orthorhombic Ti5Zn3 (Cmmm, No. 65) by PET-OMAD-S (machine-learned potential) → volume 15.2 Å³/atom
Zr4MoN5 (R-3m) by BEEF-vdW → volume 11.8 Å³/atom
Ta2Re (I4/mmm) by HSE12 → volume 16.7 Å³/atom
tetragonal SrHfO3 (I4/mcm, No. 140) by PBEsol → volume 13.4 Å³/atom
orthorhombic Ga2BN3 (Imm2, No. 44), external pressure of 10 GPa by r2SCAN → volume 9.0 Å³/atom
rhombohedral ordered NbSi2.5Ge1.5C2 (R3m, No. 160), external pressure of 1 GPa by PBEsol → volume 14.3 Å³/atom
orthorhombic CS2 (Pnma, No. 62) by HSE06+D3 → volume 29.8 Å³/atom
trigonal CaLaAg2Pb2 (P-3m1, No. 164) by r2SCAN → volume 26.6 Å³/atom
argyrodite Li6PO5Br by PBEsol → volume 10.9 Å³/atom
trigonal ordered PbGe0.25Si1.75 (P3m1, No. 156) by r2SCAN → volume 26.7 Å³/atom
MgAu2Ga (P63/mmc) by WC → volume 18.1 Å³/atom; vs experiment: volume = 17.91 Å³/atom (297 K, diffraction)
tetragonal TaNi6Sb (P4/mmm, No. 123) by TM → volume 12.2 Å³/atom
monoclinic ordered SrSn0.5Ge0.5O3 (C2/m, No. 12) by optB88-vdW → volume 12.7 Å³/atom
rhombohedral IrBO3 (R-3c, No. 167) by PBEsol → volume 9.1 Å³/atom
orthorhombic MnNi5 (Imm2, No. 44) by PET-OMat-S (machine-learned potential) (remark: not the ground state) → volume 11.1 Å³/atom
La2Pt3Hg3 (Amm2) by optB88-vdW → volume 22.3 Å³/atom
orthorhombic ordered Zn0.5Cd0.5S0.5Se0.25Te0.25 (Fmm2, No. 42) by PBEsol → volume 24.8 Å³/atom
orthorhombic Co6GaAl5 (Cmmm, No. 65), +0.5% biaxial strain parallel to (001) by SevenNet-0 (machine-learned potential) → volume 11.7 Å³/atom
MgAg2SiTe3S (P1) by HSE06 → volume 28.7 Å³/atom
hexagonal TaW3Se8 (P-6m2, No. 187) by GFN1-xTB (tight binding) → volume 18.7 Å³/atom
monoclinic Ca2Ti2SnO8 (C2/m, No. 12) by rigid-ion Morse (force field) → volume 13.1 Å³/atom
tetragonal Co8Li3ZnGe4 (I4/mmm, No. 139) by HSE06 → volume 11.1 Å³/atom
hexagonal KCdCO3F (P-6m2, No. 187) by LDA → volume 13.4 Å³/atom; vs experiment: volume = 14.44 Å³/atom (293 K, diffraction)
tetragonal CeCu2Pb2 (I4/mmm, No. 139) by PBEsol → volume 22.2 Å³/atom
monoclinic Ti2SnPtS8 (P2/m, No. 10), +0.5% biaxial strain parallel to (001) by GFN1-xTB (tight binding) (remark: doubtful: it relaxed to a cell whose proportions differ from the given one's by over 8%) → volume 16.7 Å³/atom
orthorhombic SbTaO4 (Cmc2_1, No. 36) by SevenNet-l3i5 (machine-learned potential) (remark: doubtful) → volume 14.2 Å³/atom; vs experiment: SbTaO4 (Pnna): volume = 13.37 Å³/atom (diffraction)
rhombohedral In3Al4P4Sb3 (R3m, No. 160) by r2SCAN → volume 26.2 Å³/atom
monoclinic tetrathiafulvalene (C6H4S4) by rVV10 → volume 13.6 Å³/atom; vs experiment: volume = 14.38 Å³/atom (290 K, diffraction)
triclinic C18H12AgS12 (P-1, No. 2) by rVV10 → volume 12.9 Å³/atom
monoclinic Cd2Hg4S3Se3 (Cm, No. 8), -2.4% biaxial strain parallel to (100) by r2SCAN → volume 27.3 Å³/atom
Cs2MnF5 (P4/mmm), +0.5% biaxial strain in the (001) plane by LDA (remark: not the ground state) → volume 19.7 Å³/atom
trigonal Ag2PtCu4Al3 (P3m1, No. 156) by MACE-MPA-0 (machine-learned potential) → volume 16.3 Å³/atom